low-temperature Li3AsO4, ε_biax = +1.5% in the (001) plane
functional: HSE06@PBE
theoretical VBM–CBM gap: 5.97 eV

orthorhombic ordered In0.5Ga0.5Te [I222], at p = 2 GPa
functional: r²SCAN
theoretical VBM–CBM gap: 0.00 eV

orthorhombic MoCrO6 (molybdenum chromium oxide) [Amm2]
functional: GGA-PBE
theoretical VBM–CBM gap: 1.49 eV

pyrochlore Lu2Ti2O7 [Fd-3m], -1% biaxial strain in the (001) plane
functional: HSE
theoretical VBM–CBM gap: 4.08 eV

Hf3ZrS8 [C2/m], +0.8% uniaxial strain along [001]
functional: rVV10
theoretical VBM–CBM gap: 0.78 eV

orthorhombic GaTaSe4 (gallium tantalum selenide) [Cmmm], in the CrTaSe4 lattice
functional: GGA-PBE
theoretical VBM–CBM gap: 0.00 eV

MgTiGeO5 [Amm2], +1.5% biaxial strain in the (100) plane
functional: HSEsol
theoretical VBM–CBM gap: 4.23 eV

trigonal ZrSnS3Se [P3m1], in the WSnS3Se lattice
functional: PBE+D3(BJ)
theoretical VBM–CBM gap: 0.00 eV

hexagonal Na6PBi [P-6m2]
functional: WC
theoretical VBM–CBM gap: 0.00 eV

cubic CsRbTeI6 [F-43m], +3% [001] uniaxial strain
functional: SCAN
theoretical VBM–CBM gap: 1.28 eV

tetragonal LaTaO4 (lanthanum tantalum oxide) [P-4m2]
functional: GW (G0W0 from PBE)
theoretical VBM–CBM gap: 3.13 eV

orthorhombic MgMn2O4 (magnesium manganese oxide) [Fddd]
functional: SCAN
theoretical VBM–CBM gap: 1.69 eV

trigonal ordered MoS0.5Se1.5 [P3m1], ε_biax = -1% in the (0001) plane
functional: LDA
theoretical VBM–CBM gap: 0.76 eV

TaWMoS6 (tantalum tungsten molybdenum sulfide), two-dimensional structure, biaxial in-plane strain ε = -1.2%
functional: rev-vdW-DF2
theoretical VBM–CBM gap: 0.00 eV

In2Ga2P3Sb [Amm2], -2.4% uniaxial strain along [100], other dimensions held
functional: r²SCAN
remark: doubtful: the gap is so narrow that the bands may be crossed or inverted
theoretical VBM–CBM gap: 0.11 eV

trigonal NbWSSe3 [P3m1]
functional: GGA-PBEsol
theoretical VBM–CBM gap: 0.00 eV

trigonal LaLuO3 (lanthanum lutetium oxide) [P3m1], +0.8% [0001] uniaxial strain
functional: HSE06@PBE
theoretical VBM–CBM gap: 5.98 eV
experimental value: unstrained LaLuO3 (perovskite, Pnma): optical gap 5.6 eV

NbMoN2 [P63/mmc], -1.5% biaxial strain in the (0001) plane
functional: RPBE
theoretical VBM–CBM gap: 0.00 eV

AlF3 [Pm-3m], +1.5% biaxial strain in the (111) plane, other dimensions held
functional: GW (G0W0 from PBEsol)
theoretical VBM–CBM gap: 12.26 eV
experimental value: unstrained AlF3 (R-3c): band gap 11.0 eV (approximate value)

NbOI2 [C2], -3% uniaxial strain along [001], other dimensions held
functional: PBE0@PBE
theoretical VBM–CBM gap: 2.28 eV
experimental value: NbOI2 (C2): optical gap 1.74 eV (nanostructure, 100 nm, optical absorption)

monoclinic ordered Ta0.5Nb0.5Al3 [C2/m], ordered C2/m structure with 83% unlike-atom pairs
functional: r2SCAN+rVV10
theoretical VBM–CBM gap: 0.00 eV

trigonal WMoSe3Te [P3m1], -1.5% [1-100] uniaxial strain
functional: GW (G0W0 from LDA)
remark: doubtful
theoretical VBM–CBM gap: 0.70 eV

tetragonal LiCuBr2 (lithium copper bromide) [P-4m2], ε_biax = -1.5% in the (001) plane
functional: PBE+D3(BJ)
theoretical VBM–CBM gap: 1.88 eV

cubic PbAsO3 [Fm-3m]
functional: HSE
theoretical VBM–CBM gap: 1.18 eV